DFT results

GGA-PBE predicts that MnVAs2Br2 (Pm) (remark: doubtful) has an electronic density of states near the Fermi level (within about 0.2 eV) of 0.368 states/eV per atom and a near-EF spin polarization of 21.30 %.
LDA+U gives monoclinic Ti2WNbO8 (Cm) an electronic density of states near the Fermi level (within about 0.4 eV) of 0.198 states/eV per atom.
r²SCAN predicts that GaAlAsP (Cm) (+3% uniaxial strain along [100], other dimensions held) has a mh* (harmonic average over directions) of 0.252 m0, an E_strained − E_unstrained of 9.149 meV atom⁻¹ and an axial stress under uniaxial loading (tensile positive) of 4.429 GPa.
GGA-PBEsol predicts that Cu4In3AlO8 (P2/m) (+1% uniaxial strain along [001]) has an E_strained − E_unstrained of 0.915 meV atom⁻¹ and an axial stress under uniaxial loading (tensile positive) of 2.404 GPa.
GGA-PBE predicts that rhombohedral In6As (R-3m) has a formation energy from the elements of 0.13 eV/atom.
GGA-PBE predicts that orthorhombic tridymite (SiO2) (C2221) (remark: doubtful) has a mh* (harmonic average over directions) of 2.392 m0.
GGA-PBEsol predicts that hexagonal Sc3Hf (P-6m2) has a V/N of 23.0 Å^3/atom.
LDA predicts that trigonal Si3Ge2Sn (P3m1) has a V/N of 22.3 Å^3/atom.
r2SCAN+rVV10 gives rhombohedral Na2SbNbO6 (R-3) a conduction-band effective mass of 0.54 m0.
MS2 gives monoclinic ordered Ga0.75Al0.25P (Cm) (under biaxial strain of +2% in the (010) plane, other dimensions fixed) a calculated direct band gap of 2.112 eV.
GGA-PBEsol gives Au2PdIn3Sn6 (Cm) (+1.5% biaxial strain in the (100) plane) a V/N of 25.1 Å^3/atom.
GGA-PBEsol gives rhombohedral ordered In0.5Sc0.5N (R3m) a calculated band gap of 1.26 eV.
r²SCAN gives monoclinic CoCa2AsO6 (C2/m) a largest local magnetic moment (spin contribution) of 2.980 μB.
MACE-MPA-0 (machine-learned potential) gives monoclinic ordered Ta0.2Nb0.8P (C2/m) a formation energy from the elements of -0.61 eV/atom.
r²SCAN gives tetragonal Fe2Na2RbF7 (I4/mmm) a largest local magnetic moment (spin contribution) of 3.660 μB.
GGA-PBEsol predicts that CaBi2Pb (P4/mmm) has an elastic constant C33 of 59.53 GPa, an elastic constant C44 of 19.35 GPa, a Voigt-Reuss-Hill Poisson ratio ν_VRH of 0.392, a vL (polycrystal) of 2.577 km/s, an aggregate shear-wave velocity VS of 1.085 km/s and a Debye characteristic temperature from elastic data of 118.3 K.
optB86b-vdW predicts that tetragonal Ti5C2N3 (I4/mmm) has a calculated band gap of 0.00 eV.
HSE06@PBE gives orthorhombic ordered Hg0.25Zn0.75Te (Amm2) a calculated direct band gap of 1.435 eV.
LDA gives monoclinic ordered SnS0.5Te0.25Se0.25 (Pm) (P = 6 GPa) a V/N of 23.0 Å^3/atom.
GGA-PBE predicts that orthorhombic GeSi5 (Imm2) has a lattice parameter a of 3.897 Å, a b lattice parameter of 11.69 Å, a c-axis length of 5.510 Å, a ρ of 2.820 g/cm3 and a ⟨dNN⟩ of 2.374 Å.
GGA-PBEsol gives rhombohedral FeMn3Si4 (R3) an electronic density of states near the Fermi level (within about 0.2 eV) of 0.762 states/eV per atom, a near-EF spin polarization of -39.62 % and a largest local magnetic moment (spin contribution) of 0.801 μB.
LDA gives PbReSe4 (P3m1) (at 0.5 GPa) a total magnetic moment per atom of 0.09 μB/atom.
GGA-PBEsol predicts that tetragonal SnZnAu2Se4 (I-42m) has a lattice parameter a of 5.844 Å, a c-axis length of 11.97 Å, a ρ of 7.259 g/cm3 and a ⟨dNN⟩ of 2.514 Å.
LDA gives cristobalite-type boron arsenate (I-4) a V/N of 11.0 Å^3/atom. Measurements on it find a volume of 11.26 Å³/atom (diffraction).
GGA-PBE predicts that orthorhombic ZnHg2Te3 (Imm2) ([100] axis strained uniaxially by -0.75%) has a lattice parameter a of 4.551 Å, a b lattice parameter of 13.76 Å, a c-axis length of 6.540 Å, a ρ of 6.890 g/cm3, a ⟨dNN⟩ of 2.746 Å and a shortest bond length from Te to its first coordination sphere of 2.677 Å.
PBE+D3(BJ) predicts that monoclinic MoTaAs2Cl2 (Cm) ([001] axis strained uniaxially by -1.2%) has a maximum first-shell Cl–neighbour separation r_max of 2.495 Å and an average transverse strain of 0.223 %.
GGA-PBEsol predicts that tetragonal PbZrBa2O6 (I4/m) (remark: without LO-TO splitting) has a top zone-centre optical mode of 719 cm-1.
GGA-PBE gives monoclinic silver diphosphide (P21/c) (+4.5% shear, axes [001] and [010]) a softest optical mode frequency at q = 0 (negative if unstable) of 49.68 cm-1.
GGA-PBE gives a nanosheet of BiSbTe3 a conduction band minimum below the vacuum level of 4.45 eV.
GGA-PBEsol gives anatase HfO2 (I41/amd) (+2.4% shear strain between [110] and [001]) an E_strained − E_unstrained of 0.672 meV atom⁻¹ and a shear stress τ of 0.645 GPa.
GGA-PBE gives zincblende zinc monoselenide (biaxially strained by +0.5% in the (001) plane) a ρ of 5.071 g/cm3, a ⟨dNN⟩ of 2.485 Å, a shortest bond length from Se to its first coordination sphere of 2.485 Å and a maximum first-shell Se–neighbour separation r_max of 2.485 Å. When unstrained ZnSe (zincblende, F-43m) is measured, the density is 5.27 g/cm³.
mBJ predicts that rhombohedral ordered Mg0.25Cd0.75S (R3m) ([0001] axis strained uniaxially by +2.4%) has a calculated direct band gap of 2.823 eV.